| formula | symmetry | functional | result | experimental value |
|---|---|---|---|---|
| tetragonal Ba2MgPd4Sn3 | P-4m2 | r2SCAN | electrons per atom (filled shells, Ba 5p) 6.0; band centre from the Fermi level (filled shells, Ba 5p) -13.52 eV; electrons per atom (filled shells, Pd 4d) 9.5; band centre from the Fermi level (filled shells, Pd 4d) -3.06 eV; electrons per atom (filled shells, Sn 5s) 1.6; band centre from the Fermi level (filled shells, Sn 5s) -7.39 eV | - |
| Ca2MgRh4As3 | P-4m2 | r2SCAN | mean interband ε2 from 800 to 2500 nm 35 | - |
| AgAsF6 | P-31c | r2SCAN | bulk over shear modulus 3.03; longitudinal sound speed 2.31 km/s; transverse sound speed 1.11 km/s; mean sound speed 1.24 km/s; Debye temperature 153 K; minimum lattice thermal conductivity 0.43 W/(m K) | - |
| orthorhombic La3SnO | Imm2 | r²SCAN+rVV10 | states at the Fermi level per eV per atom of its element (La 5d) 1.00; states at the Fermi level per eV per atom of its element (La 4f) 0.12; states at the Fermi level per eV per atom of its element (Sn 5s) 0.015; states at the Fermi level per eV per atom of its element (Sn 5p) 0.31; states at the Fermi level per eV per atom of its element (O 2p) 0.053 | - |
| orthorhombic La6AuZn2 | Fmmm | r2SCAN | magnetic moment 0.4 μB per atom | - |
| monoclinic RbHgF2 | Pm | r2SCAN | mean Bader basin volume (Rb) 26.2 Å³; mean Bader basin volume (Hg) 28.3 Å³; mean Bader basin volume (F) 17.2 Å³ | - |
| orthorhombic BaPd2Bi | Pmmn | r²SCAN+rVV10 | permittivity at 633 nm (ε1) 4.1; permittivity at 633 nm (ε2) 12 | - |
| chernovite (yttrium arsenate) | - | r2SCAN | bulk modulus 140 GPa | bulk modulus 142 GPa (zircon, powder, 300 K, high-pressure XRD) |